DFT results

Within MACE-MPA-0 (machine-learned potential), CsRbCd2As2 in P4mm is found to have a volume of 33 Å³/atom.
InSbSe₃ in P3m1 was studied in rVV10, where its volume equals 28 Å³/atom.
Within DFT-r2SCAN, Mg₈Rh₃Au in C2/m is found to have a volume of 17 Å³/atom.
Within DFT-PBEsol, In₅AlAs₆ in P31m is found to have a volume of 27 Å³/atom.
BaPbNb₂O₆ in P4/mmm was studied in MACE-MPA-0 (machine-learned potential), where its volume equals 14 Å³/atom.
Within r²SCAN+rVV10, LaPtPd₄ in Cmmm is found to have a volume of 18 Å³/atom.
Ti₂TaSb in P4/mmm was studied in DFT-r2SCAN, where its volume equals 18 Å³/atom.
Cd₂OSe in Cmc2₁ was studied in PET-OMat-S (machine-learned potential), where its volume equals 21 Å³/atom.
MgPd6Ga8 in R-3 was studied in SevenNet-l3i5 (machine-learned potential), where its volume equals 17 Å³/atom.
Within PET-OMat-S (machine-learned potential), HfTi₃Rh₄Si₄ in Pm is found to have a volume of 15 Å³/atom.
K₂MoCl₄Br₂ in C2/m was studied in HISS, where its volume equals 30 Å³/atom.
TaAu₅ in P4/mmm was studied in PET-OMAD-S (machine-learned potential), where its volume equals 17 Å³/atom.
Experimentally, ZrTe3 (P21/m) has a volume of 28.95 Å³/atom (293 K, diffraction). ZrTe₃ in P2₁/m was studied in rVV10, where its volume equals 31 Å³/atom.
Na2CdTiO4 in I-4 was studied in DFT-r2SCAN, where its volume equals 15 Å³/atom.
Y₂GeCl₂ in R-3m was studied in vdW-DF2, where its volume equals 28 Å³/atom.
Within DFT-r2SCAN, WPd₇Pt in Imm2 is found to have a volume of 15 Å³/atom.